Computed values

compound  space group  method  volume [Å³/atom]  lab value
niggliite (SnPt)  -  r2SCAN  20.3  volume = 19.78 Å³/atom (diffraction)
Al3SbP2  Cc  PBE  23.6  -
Sc2Y2Si3  P-6m2  CHGNet 0.3.0 (machine-learned potential)  25.0  -
zinc-blende CdSe  -  LDA  27.5  CdSe (P63mc): volume = 28.05 Å³/atom (diffraction)
Ag2Cu2Al  I4mm  PET-OMAD-S (machine-learned potential)  14.1  -
SrPbTiSnO6  R3m  MACE-MPA-0 (machine-learned potential)  13.2  -
CuCo  P63/mmc  MEAM (force field)  11.6  -
LiAlC  F-43m  PET-OMAD-S (machine-learned potential)  9.8  -
2H-WTe2  -  rev-vdW-DF2  25.5  -
hexagonal HfB2  -  rev-vdW-DF2  9.9  volume = 9.90 Å³/atom (diffraction)
AlGaP2  P-4m2  PBE+D3(BJ)  20.5  -
sphalerite (ZnS)  -  PET-OMat-S+D3(BJ) (machine-learned potential)  19.5  volume = 19.09 Å³/atom (diffraction)
3R-MoSe2  R3m  optB88-vdW  21.4  -
MoWSi4  Cmmm  MACE-MPA-0 (machine-learned potential)  13.5  -
HfSSe  P3m1  LDA  22.0  -
PbSi5GeC5  Cm  PET-MAD-S 1.6 (machine-learned potential)  13.1  -